crystal, symmetry, case, functional, remark, result, experiment
AlFeRuV, "P4/nmm, No. 129", -, DFT (r2SCAN), -, D_calc 7.90 g cm⁻³; energy above the convex hull of competing phases 29 meV atom⁻¹; E_coh 5.28 eV per atom, -
AcSi3, "R-3m, No. 166", -, DFT (r2SCAN), -, bulk modulus B 71 GPa, -
Ba3Ir2Lu2O12Sr3, "R32, No. 155", -, DFT (r2SCAN), -, net magnetization 0.00 μB per atom, -
CsLuHf2O6, P-31m, -, DFT (r2SCAN), -, shear modulus μ 25 GPa; Young modulus 66 GPa, -
EuF2, Pnma, -, DFT (r2SCAN), -, E_form -4.08 eV per atom, "EuF2 (Fm-3m): formation enthalpy -1188 kJ/mol (298 K, Knudsen effusion with gas dissociation energy)"
Ba2La2Bi3, I213, (211) surface, "PET-MAD, on structures that it relaxed and DFT didn't", "on the second side of (211), next to Ba and La", "energy barrier for N2(ads) dissociation from a machine learning force field (MLFF), with structures optimised by the same model 1.37 eV; co-adsorption energy of neighbouring N2 fragments from a machine-learning interatomic potential at its own optimised geometries -2.01 eV", -
BaHf2N4Zr, "R-3m, No. 166", -, DFT (r2SCAN), -, E_form -1.70 eV per atom, -
CsMgSb, "P4/nmm, No. 129", -, r2SCANh, -, net magnetization 0.00 μB per atom, -
Ir8KO48Sr15Ta8, "P1, No. 1", -, DFT (r2SCAN), -, calculated Eg 0.00 eV, -
ordered IrSn1.5Ge0.5, "R3m, No. 160", -, DFT (r2SCAN), -, E_form -0.24 eV per atom, -
Mg2Ni2Zn, "I4/mmm, No. 139", -, DFT (r2SCAN), -, shear modulus μ 40 GPa; Young modulus 104 GPa, -
barium hexafluoronickelate(IV), "R-3m, No. 166", -, r2SCAN+U, -, mean atomic volume 13.5 A^3/atom, -
Al2BaCd3F2O10Si2, "C2, No. 5", -, DFT (r2SCAN), -, D_calc 4.87 g cm⁻³; energy above the convex hull of competing phases 32 meV atom⁻¹; E_coh 5.34 eV per atom, -
Ca16La7O48Sb8Zn, "P1, No. 1", -, DFT (r2SCAN), -, calculated Eg 0.00 eV, -
CuLi2O4V, "Pmn21, No. 31", -, DFT (r2SCAN), -, calculated Eg 1.56 eV, -
Ta5CN4, P63/mmc, dilute Cu solute, DFT (r2SCAN), -, Cu solution enthalpy 1.89 eV; enthalpy of solution of Cu at saturation 1.89 eV; relaxation volume of the Cu solute -1.0 Å^3; change in heat of solution ΔH_sol on going from the elemental reference to saturation 0.00 eV, -
Al4Fe3Ni, "Pmma, No. 51", (1 0 0) face, DFT (r2SCAN), -, work function 4.63 eV, -
LaLi6Sb3, "R-3m, No. 166", -, G0W0 with spin-orbit coupling, -, calculated Eg 0.51 eV, -
Cs13Ge16MgNa, "P21/c, No. 14", -, "derived from HSE06, and from the study of doping limits (r2SCAN, against HSE06's band edges)", -, doping-limit window width 0.28 eV, -
AlBiO16Sn6, "P2, No. 3", -, DFT (r2SCAN), -, shear modulus μ 90 GPa; Young modulus 234 GPa, -
TaMo5HTe8, P-1, (100) surface, DFT (r2SCAN), -, work function 4.95 eV, -
IK2MgSb, "P4/nmm, No. 129", -, DFT (r2SCAN), -, net magnetization 0.00 μB per atom, -
CHf2N, "R-3m, No. 166", Cu as a dilute alloying solute, DFT (r2SCAN), -, Cu solution enthalpy 1.88 eV; enthalpy of solution of Cu at saturation 1.88 eV; relaxation volume of the Cu solute 0.2 Å^3; change in heat of solution ΔH_sol on going from the elemental reference to saturation 0.00 eV, -
Ga2S3, Cmc21, -, "r2SCAN+rVV10, without spin-orbit coupling, averaged at 300 K, over all directions", -, avg. mh* 1.33 m₀, -
HfLa2O5, "Pnma, No. 62", -, hybrid DFT (HSE06), -, calculated Eg 5.57 eV, -
HgMoTe2, "P63/mmc, No. 194", -, hybrid DFT (HSE06), -, calculated minimum vertical gap between the valence and conduction bands 1.53 eV; calculated band gap in the presence of spin-orbit coupling 1.31 eV, -
GdNi7O12, "Im-3, No. 204", -, DFT (r2SCAN), the magnetic order is undecided, max. atomic moment 6.92 Bohr magnetons; net magnetization 0.00 T; unsigned degree of spin polarisation at EF 91 %; energy of the lowest non-ferromagnetic order relative to the ferromagnetic state 0.0 meV per magnetic atom, -
K5(CN2)2(NH2), Pccn, -, r2SCAN+rVV10, -, E_form -0.57 eV per atom, -
Pt9Sn2Tm, "P-3m1, No. 164", (0001) face, the study of adsorption in HSE06+D4 (starting from r2SCAN's structures), -, ΔE_ads of H (HSE06-D4) -0.88 eV; ΔE_ads of S (HSE06-D4) -1.45 eV; E_ads(H) − E_ads(S) (HSE06+D4) 0.57 eV, -
Cd6STe5, "P3m1, No. 156", (11-20) face, r2SCAN+rVV10, -, specific surface energy 0.35 J/m², -
HRa3, "P6322, No. 182", (10-10) face, DFT (r2SCAN), "on the Ra2H side of (10−10), next to Ra", "kinetic barrier to dissociation of surface-bound N2 with the r2SCAN meta-GGA 1.64 eV; adsorption energy ΔE_ads of N2 dissociated into neighboring fragments, calculated with r2SCAN -2.05 eV", -
AlB2GaO6, "P2/c, No. 13", -, hybrid DFT (HSE06), -, calculated Eg 7.05 eV, -